Calculated properties

| formula | symmetry | method | calculated band gap Eg [eV] | measured |
|---|---|---|---|---|
| SSeW | No. 160 | PBE0@PBE | 1.90 | SSeW (R3m): optical gap = 1.84 eV (film, 1 layer, photoluminescence band centre) |